DFT results

PW91 predicts that neutral N_i in NiSi2 (No. 225) (24-atom supercell) has an average DOS within approximately ±0.4 eV of the Fermi level of 0.262 states/eV per atom.
WC predicts that ZrGe2 (No. 11) has an average DOS within approximately ±0.4 eV of the Fermi level of 0.273 states/eV per atom.
PBEsol predicts that Cd2SSe (11-20) (No. 160) (6.3 Å slab) has an E_vac − E_VBM of 5.75 eV.
r²SCAN+D3(BJ) gives Hf2ZrSSe5 (Cm) a hole eff. mass (directional harmonic avg.) of 0.603 m_e.
In the lab, TiO2 (P42/mnm) shows an ionisation energy of 8 eV ((110) face). PBE gives TiO2-B (110) (7.2 Å slab) an E_vac − E_VBM of 7.31 eV.
PBEsol gives the (010) surface of MgLa2TiO6 (P21/c) (11.1 Å film) an E_surf of 1.17 J m-2.
PBE+D3(BJ) gives CuPt-ordered Ga2PAs (R3m) an E_f of -0.34 eV per atom.
PBE gives ZrSeF2 (No. 123) a length of lattice vector a of 4.206 Å and a length of lattice vector c of 5.144 Å.